DFT results

MACE-MPA-0 (machine-learned potential) predicts that HfZrNb2N4 (hafnium zirconium niobium nitride) (Pmmm, No. 47) (under biaxial strain of +1.5% in the (100) plane) has a mean atomic volume of 11.7 Å³/atom.
LDA predicts that FeCoPt3Ni3 (P-4m2) has a mean atomic volume of 12.2 Å³/atom.
MACE-MPA-0 (machine-learned potential) predicts that Sn2CGe (R3m) has a mean atomic volume of 22.2 Å³/atom.
GFN1-xTB (tight binding) predicts that Ga6AlInP8 (Pm) (-0.8% uniaxial strain along [010]) has an E_strain of 0.435 meV per atom and an applied uniaxial stress (σ > 0 for tension) of -0.800 GPa.
r2SCAN gives Ba4Zr3MnO12 (barium zirconium manganese oxide) (P4/mmm, No. 123) a maximum site-projected spin moment of 3.230 Bohr magnetons.
GFN1-xTB (tight binding) predicts that rock-salt gallium(III) arsenide (Fm-3m, No. 225) (remark: without LO-TO splitting) has a highest optical phonon frequency at Γ of 105 cm⁻¹. Experimentally, GaAs (F-43m) has a highest zone-centre phonon of 267.5 cm⁻¹ (zone-centre TO phonon).
rSCAN gives Sr2HfSnO6 (strontium hafnium tin oxide) (P4/mcc, No. 124) a computed Eg of 4.25 eV.
r2SCAN predicts that LiBaAs (lithium barium arsenide) (P-6m2, No. 187) (under biaxial strain of -1.2% in the (0001) plane) has an E_strain of 2.879 meV per atom and a mean in-plane normal stress in the tension-positive convention of -1.249 GPa.